Calculated properties

ordered ZnSe0.5Te0.5 (R3m) by AM05 -> calculated direct band gap 0.658 eV; vs experiment: ZnSe0.5Te0.5 (alloy, F-43m): band gap 2.12 eV
ordered GaTe0.5Se0.5 (P3m1) by HSE06@PBE -> calculated direct band gap 0.978 eV; vs experiment: GaTe0.5Se0.5 (alloy, monoclinic, C2/m): band gap 1.8 eV (nanostructure, photoluminescence)
PbSnO3 (Pm-3m), in the unit cell of PbTiO3 by PW91 -> calculated direct band gap 3.059 eV; vs experiment: unstrained PbSnO3 (Fd-3m): band gap 2.8 eV (powder, UV-vis diffuse reflectance)
SiGe (C2/c), at 1 GPa by r²SCAN -> calculated direct band gap 0.884 eV